Computed values

crystal & space group & case & expt. & method & remark & result \\
\hline
Co (cobalt metal) & P6/mmm & (0001) facet, 8.0 Å thick film & Co (hcp, P63/mmc): work function = 5.1 eV ((0001) face, 300 K, photoemission) & HISS & doubtful: the cells may be in different spin or electronic states, so their differences needn't come from the stated change & work function 4.2 eV \\
AgNO3 & R-3c & - & - & HSE & - & calculated widest gap near the Fermi level 3.647 eV; calculated gap between filled and empty levels 3.647 eV \\